PET-OMat-S (machine-learned potential) gives Cu2HgGeS2Te2 [C2] a V/N of 24.6 Å³/atom.
DFT-r2SCAN predicts that the calcium arsenide CaAs2 [#11] has a V/N of 23.2 Å³/atom.
DFT-PBEsol gives the lead mercury selenide PbHgSe2 [#156] a V/N of 33.0 Å³/atom.
DFT-PBEsol gives Heusler ScCu2In [Fm-3m] (-2% biaxial strain in the (001) plane) a V/N of 15.5 Å³/atom. As measured, unstrained ScCu2In (Fm-3m) has a volume of 16.09 Å³/atom (diffraction).
Stillinger-Weber (force field) predicts that Cd5SSe3Te [R3m] (+1.2% uniaxial strain along [11-20]) has a V/N of 28.4 Å³/atom.
DFT-HSE06 predicts that Mg2Hg2SeTe3 [#156] has a V/N of 33.1 Å³/atom.
DFT-PBEsol gives B2 PdCu [Pm-3m] a V/N of 13.0 Å³/atom. Measurements on it find a volume of 13.34 Å³/atom (diffraction).
DFT-r2SCAN predicts that CuNb2S5O [P1] (+3% uniaxial strain along [010]) has a V/N of 21.6 Å³/atom.